hexagonal Sr2MgZn3 [No. 187]
functional: r²SCAN
fraction of incident solar radiation absorbed by a flat surface: 28 %
Q_LSP (−ε′/ε″) at 555 nm: 1.22
reflectance (555 nm): 68 %
visible light transmittance of a film 10 nm thick: 51 %
reflectance difference between polarizations at 555 nm: 41 points
second-highest principal plasma energy divided by the highest: 1

PON [Ima2]
functional: PBEsol
E_form: -1.19 eV/atom
measured: PON (alloy, I-42d): formation enthalpy -371.7 kJ/mol (298 K, high-temperature solution calorimetry in sodium molybdate melt)

LuGeF7 [P21]
functional: r²SCAN
ε_inf: 2.23
min. optical phonon freq. (Γ point): 71 cm-1
max. Gamma-point phonon frequency (incl. LO/TO splitting): 695 cm-1

Na3NO4 [Cm]
functional: r²SCAN
static relative permittivity: 9.3

monoclinic SnWO4 (tin(II) tungstate) [No. 15]
functional: r²SCAN+rVV10
crystallographic density Dx: 7.10 g/cm^3
energy relative to competing phases: 87 meV per atom
cohesive energy of the solid: 5.86 eV/atom

orthorhombic LiSCN (lithium sulfocyanate) [No. 62]
functional: r²SCAN
mean atomic volume: 15.1 Å³ per atom

Tl2SnAs2S6 [P-3]
functional: r²SCAN
maximum eigenvalue of the hole effective-mass tensor: 2.23 m0
separation ΔE between the top valence band and the next lower band at the hole band edge: 0.23 eV
smallest splitting between the lowest and next conduction bands near the conduction band minimum: 1.20 eV
minimum splitting between the top two valence bands near the VBM: 0.11 eV

orthorhombic Li2CoO3 [No. 70]
functional: r²SCAN+U
computed electronic band gap: 1.60 eV

orthorhombic Ta3O7F [No. 35]
functional: r²SCAN, of the electrons alone, at long wavelengths
optical anisotropy Δn: 0.378
real part of the refractive index: 2.238

orthorhombic LiCl3 [No. 62]
functional: r²SCAN
E_form: -1.03 eV/atom

tetragonal Li2SrHfF8 [No. 82]
functional: r²SCAN
static relative permittivity: 7.8

orthorhombic RbTlI6 [No. 31]
functional: r²SCAN+rVV10
crystallographic density Dx: 5.31 g/cm^3
energy relative to competing phases: 2 meV per atom
cohesive energy of the solid: 2.13 eV/atom